DFT results

pyrochlore La2Hf2O7 in Fd-3m by optB86b-vdW -> formation energy -3.75 eV atom⁻¹
Pb7Bi4Se13 in C2/m by HSE06+D3 -> formation energy -0.52 eV atom⁻¹
WB₄ in P6₃/mmc, No. 194 by MS2 -> formation energy -0.15 eV atom⁻¹
NaBO₂ in R-3c, No. 167 by HSE06 hybrid DFT -> formation energy -2.34 eV atom⁻¹; vs measured: formation enthalpy -977 kJ/mol (298 K)
ferroelectric NaNO₂ by vdW-DF-cx -> formation energy -0.96 eV atom⁻¹; vs measured: formation enthalpy -359 kJ/mol, or -0.93 eV/atom (rhombic, 298 K)
cubic SiAs₂ by r2SCAN+D4 -> formation energy 0.00 eV atom⁻¹; vs measured: SiAs2 (Pbam): formation enthalpy -11.1 kJ/mol, or -0.03835 eV/atom (298 K, direct synthesis drop calorimetry)
C15 HfV₂ in Fd-3m, No. 227 by r2SCAN, corrected for spin-orbit coupling -> formation energy 0.02 eV atom⁻¹
δ-CsPbI3 in Pnma by PBE+D3 -> formation energy -1.04 eV atom⁻¹; vs measured: formation enthalpy -538.9 kJ/mol (solution calorimetry in DMSO)
Co2SiO4 in Pnma by rVV10 -> formation energy -1.68 eV atom⁻¹; vs measured: formation enthalpy -336.2 kcal/mol (298 K)
monoclinic TaNi₃ by HSE06+D3 -> formation energy -0.35 eV atom⁻¹
wurtzite-derived ZnSiN₂ by r2SCANh -> formation energy -0.99 eV atom⁻¹
Y2Mo4O15 in P21/c by revTPSS -> formation energy -2.36 eV atom⁻¹
AlB2-type CrB₂ in P6/mmm, No. 191 by vdW-DF3-opt2 -> formation energy -0.35 eV atom⁻¹; vs measured: formation enthalpy -31 kcal/mol (C32, hexagonal)
Tl₂Hg₃S₄ in C2/c, No. 15 by r2SCAN0 -> formation energy -0.36 eV atom⁻¹
B2 CsBr by AM05 -> formation energy -1.73 eV atom⁻¹; vs measured: formation enthalpy -405.8 kJ/mol (298 K)
hexagonal YSi₂, geometry optimized with r2SCAN by RPA -> formation energy -0.50 eV atom⁻¹